Computed values

With CAM-B3LYP, we obtain for C (Fd-3m) (-2.4% biaxial strain in the (110) plane) a calculated energy gap of 8.4 eV. Measurements on unstrained C (diamond, Fd-3m) find a band gap of 5.47 eV.
With HSE06, we obtain for B20 iron monosilicide a calculated energy gap of 1.5 eV. Experiment gives FeSi (P213) a band gap of 0.06 eV (electrical transport).
With HSE06, we obtain for AlAsNi5 (P4/mmm, #123) a calculated energy gap of 0.0 eV.
Calculations on Bi2S6SbSc (P1, #1) (under uniaxial strain of -2.4% in the [001] direction) with HSE06 yield a calculated energy gap of 2.3 eV.